| Crystal | Space group | observed | Functional | Result |
|---|---|---|---|---|
| LaAuSb | P6₃/mmc | - | r²SCAN+rVV10 | volume 26.5 Å3/atom |
| CaMg₂As₂ | P3̄m1 | volume 23.26 Å³/atom (diffraction) | r²SCAN | volume 23.3 Å3/atom |
| rubidium hydroxide (RbOH) | Cmc2₁ | RbOH (orthorhombic): density 3.2 g/cm³ (298 K) | r²SCAN+rVV10 | calculated density 3.73 g/cm³; energy relative to competing phases -195 meV atom⁻¹; cohesive energy Ec 3.46 eV/atom |
| Sr2Pd3Pt | R-3m | - | r²SCAN | net magnetic moment μ 0.00 μB/atom |